We ran GGA-PBEsol on W₂MoN₃ in #155 (R32 order with 67% unlike pairs) and found that its lattice constant a is 4.923 Å, its lattice constant c is 8.573 Å, its density is 14.00 g/cm³ and its mean distance to the nearest neighbour is 2.169 Å.

When CsRbV2F10 in Pmc21 is calculated with PBE+U, the lattice constant a is 5.802 Å, the lattice constant b is 8.060 Å and the lattice constant c is 10.88 Å.

When Co₃Cu₄ in #166 is calculated with GGA-PBEsol, the lattice constant a is 2.467 Å, the lattice constant c is 43.53 Å, the density is 9.355 g/cm³, the mean distance to the nearest neighbour is 2.467 Å, the shortest distance from Co to its first shell of neighbours is 2.467 Å and the longest distance from Co to its first shell of neighbours is 2.513 Å.

We ran PBE+D3(BJ) on AuGaSe₂ in #187 and found that its lattice constant a is 4.260 Å, its lattice constant c is 20.49 Å, its density is 6.568 g/cm³ and its mean distance to the nearest neighbour is 2.527 Å.

We ran GGA-PBEsol on PbBiO₃ in #221 and found that its lattice constant a is 4.314 Å, its density is 9.602 g/cm³ and its mean distance to the nearest neighbour is 2.336 Å.

When ordered HgS₀.₅Te₀.₅ in #115 (+1% biaxial strain in the (001) plane) is calculated with r²SCAN, the lattice constant a is 4.478 Å, the lattice constant c is 6.132 Å, the density is 7.575 g/cm³, the mean distance to the nearest neighbour is 2.669 Å, the shortest distance from S to its first shell of neighbours is 2.621 Å and the longest distance from S to its first shell of neighbours is 2.621 Å.

We ran PBE+D3(BJ) on PbSiN2 in P3m1 (-1% biaxial strain in the (0001) plane) and found that its lattice constant a is 3.087 Å, its lattice constant c is 7.124 Å, its density is 7.434 g/cm³, its mean distance to the nearest neighbour is 1.880 Å, its shortest distance from Pb to its first shell of neighbours is 2.237 Å and its longest distance from Pb to its first shell of neighbours is 2.237 Å.

We ran GGA-PBEsol on ordered Ta₀.₅Nb₀.₅P in #7 (Pc order with 75% unlike pairs) and found that its lattice constant a is 4.691 Å, its lattice constant b is 9.377 Å, its lattice constant c is 6.104 Å, its density is 8.997 g/cm³ and its mean distance to the nearest neighbour is 2.512 Å.

When 2H-SiC in #186 (-2.25% uniaxial strain along [11-20]) is calculated with GGA-PBEsol, the lattice constant a is 3.071 Å, the lattice constant c is 5.060 Å, the density is 3.267 g/cm³, the mean distance to the nearest neighbour is 1.868 Å, the shortest distance from C to its first shell of neighbours is 1.868 Å and the longest distance from C to its first shell of neighbours is 1.895 Å. In experiments on unstrained SiC (2H wurtzite, P63mc), the density is 3.2 g/cm³ (single crystal, X-ray density, X-ray diffraction). In experiments on unstrained SiC (α, hexagonal, P63mc), a = 3.082, c = 5.039 Å.

We ran GGA-PBEsol on hexagonal RbMgF3 in P63/mmc and found that its lattice constant a is 5.830 Å, its lattice constant c is 14.23 Å, its density is 3.967 g/cm³, its mean distance to the nearest neighbour is 2.177 Å, its shortest distance from Rb to its first shell of neighbours is 2.866 Å and its longest distance from Rb to its first shell of neighbours is 3.043 Å. As measured, RbMgF3 (P63/mmc) has a = 5.837, c = 14.209 Å (6-layer polytype, single crystal, 301 K, single-crystal X-ray diffraction).

When Hf₄ZrS₂Se₈ in #164 is calculated with PBE+D3(BJ), the lattice constant a is 3.697 Å, the lattice constant c is 30.04 Å, the density is 7.013 g/cm³, the mean distance to the nearest neighbour is 2.635 Å, the shortest distance from S to its first shell of neighbours is 2.543 Å and the longest distance from S to its first shell of neighbours is 2.543 Å.

We ran rVV10 on ZrMo₃Te₈ in #6 (at 1 GPa) and found that its lattice constant a is 6.621 Å, its lattice constant b is 3.563 Å, its lattice constant c is 13.58 Å, its density is 7.272 g/cm³, its mean distance to the nearest neighbour is 2.797 Å and its shortest distance from Mo to its first shell of neighbours is 2.736 Å.

We ran GGA-PBE on HfSi₂O₆ in #21 (+1% uniaxial strain along [010]) and found that its lattice constant a is 5.206 Å, its lattice constant b is 10.00 Å, its lattice constant c is 5.986 Å, its density is 3.523 g/cm³, its mean distance to the nearest neighbour is 1.665 Å and its shortest distance from Hf to its first shell of neighbours is 1.949 Å.

When Si2N2O in Cmc21 (-3% biaxial strain in the (001) plane) is calculated with GGA-PBEsol, the lattice constant a is 8.663 Å, the lattice constant b is 5.356 Å, the lattice constant c is 4.891 Å, the density is 2.933 g/cm³, the mean distance to the nearest neighbour is 1.661 Å and the shortest distance from O to its first shell of neighbours is 1.624 Å. In experiments on Si2N2O (Cmc21), a = 8.871, b = 5.491, c = 4.85 Å (diffraction, on the paper's own axes). In experiments on unstrained Si2N2O (sinoite, Cmc21), the density is 2.84 g/cm³ (calculated density).

We ran GGA-PBEsol on ordered Mg₀.₂₅Zn₀.₇₅O in #156 (-0.5% biaxial strain in the (11-20) plane) and found that its lattice constant a is 3.244 Å, its lattice constant c is 10.31 Å, its density is 5.001 g/cm³, its mean distance to the nearest neighbour is 1.970 Å, its shortest distance from Mg to its first shell of neighbours is 1.959 Å and its longest distance from Mg to its first shell of neighbours is 1.981 Å.

When Rb₂Pb₂H₅Br in #123 is calculated with GGA-PBE, the lattice constant a is 4.679 Å, the lattice constant c is 11.16 Å, the density is 4.556 g/cm³ and the mean distance to the nearest neighbour is 2.535 Å.

We ran GGA-PBE on YHfCoNi in #26 (+0.8% uniaxial strain along [100]) and found that its lattice constant a is 4.258 Å, its lattice constant b is 5.125 Å, its lattice constant c is 6.540 Å, its density is 8.959 g/cm³, its mean distance to the nearest neighbour is 2.619 Å and its shortest distance from Ni to its first shell of neighbours is 2.579 Å.

We ran PBE+D3(BJ) on Mo4SSe7 in Pm (-2.4% uniaxial strain along [100]) and found that its lattice constant a is 5.507 Å, its lattice constant b is 3.277 Å, its lattice constant c is 12.69 Å, its density is 7.020 g/cm³, its mean distance to the nearest neighbour is 2.478 Å and its shortest distance from Se to its first shell of neighbours is 2.503 Å.

When SrBi in #63 (at 1.5 GPa) is calculated with GGA-PBEsol, the lattice constant a is 4.743 Å, the lattice constant b is 12.35 Å, the lattice constant c is 4.682 Å, the density is 7.184 g/cm³, the mean distance to the nearest neighbour is 3.355 Å and the shortest distance from Sr to its first shell of neighbours is 3.355 Å.

We ran GGA-PBEsol on Zn₂GeSiN₄ in #7 (-1.2% uniaxial strain along [001]) and found that its lattice constant a is 5.117 Å, its lattice constant b is 6.358 Å, its lattice constant c is 5.274 Å, its density is 5.564 g/cm³, its mean distance to the nearest neighbour is 1.842 Å and its shortest distance from Si to its first shell of neighbours is 1.751 Å.

When Mo5Ag2 in Fmmm is calculated with r²SCAN, the lattice constant a is 3.182 Å, the lattice constant b is 4.329 Å, the lattice constant c is 32.64 Å, the density is 10.27 g/cm³, the mean distance to the nearest neighbour is 2.687 Å and the shortest distance from Ag to its first shell of neighbours is 2.687 Å.

We ran rev-vdW-DF2 on TiPtTe₄ in #10 and found that its lattice constant a is 5.995 Å, its lattice constant b is 3.947 Å, its lattice constant c is 6.755 Å, its density is 7.825 g/cm³, its mean distance to the nearest neighbour is 2.736 Å and its β of the conventional cell is 90.49 °.

When RbKMn2F10 in Pmc21 is calculated with PBE+U, the lattice constant a is 5.423 Å, the lattice constant b is 7.814 Å and the lattice constant c is 10.58 Å.

We ran LDA on AuGaTe2 in P3m1 (+2% biaxial strain in the (0001) plane) and found that its lattice constant a is 4.480 Å, its lattice constant c is 6.947 Å, its density is 7.178 g/cm³, its mean distance to the nearest neighbour is 2.656 Å, its shortest distance from Te to its first shell of neighbours is 2.603 Å and its longest distance from Te to its first shell of neighbours is 2.791 Å.